1. Hf2Zr3Zn (space group P4/mmm, #123): HSE12s+SOC density of states within about 0.2 eV of the Fermi level 1.014 states/eV per atom
2. MnSb2 (space group I4/mcm, #140): HISS magnetic moment 1.3 μB/atom
3. NiSnP (space group F-43m, #216): GGA-PBEsol density of states within about 0.2 eV of the Fermi level 0.641 states/eV per atom, mean Fermi velocity 5.243 10⁵ m/s
4. Bi2ScO4F (space group C2/m, #12): BEEF-vdW electron effective mass 0.44 m_e
5. LaMnAs (space group P4/nmm, #129): HSE06+D3(BJ) (remark: doubtful) elastic constant C44 44.14 GPa, Poisson's ratio (Hill average) 0.234, longitudinal speed of sound in a polycrystal 4.594 km/s, transverse speed of sound in a polycrystal 2.707 km/s, elastic Debye temperature 320.9 K
6. Cu3Sn (space group P6_3/mmc, #194), +2% biaxial strain in the (0001) plane: r²SCAN volume 14 Å³/atom [lab value: unstrained Cu3Sn (Cmcm): volume 14.29 Å³/atom (293 K, diffraction)]
7. YZrSn (space group P4/nmm), on the lattice of YZrBi: r²SCAN+rVV10 calculated band gap 0.0 eV
8. VRh (space group Cmmm, #65): HISS density of states within about 0.2 eV of the Fermi level 0.172 states/eV per atom, mean Fermi velocity 4.053 10⁵ m/s
9. Ca2Pt3Cu (space group R-3m, #166): GGA-PBEsol resistivity at 300 K 20 μΩ cm
10. AsSeCl (space group C2/m): r²SCAN+D3(BJ) (remark: without LO-TO splitting) highest zone-center phonon 277 cm-1
11. Au2GeSiS4 (space group Fmm2, #42), on the lattice of Ag2GeSiS4: SCAN calculated smallest direct gap 1.292 eV
12. ZrTiPt2Si2 (space group P-4m2, #115), -1.5% biaxial strain in the (001) plane: PET-OMAD-S (machine-learned potential) (remark: without LO-TO splitting) highest zone-center phonon 351 cm-1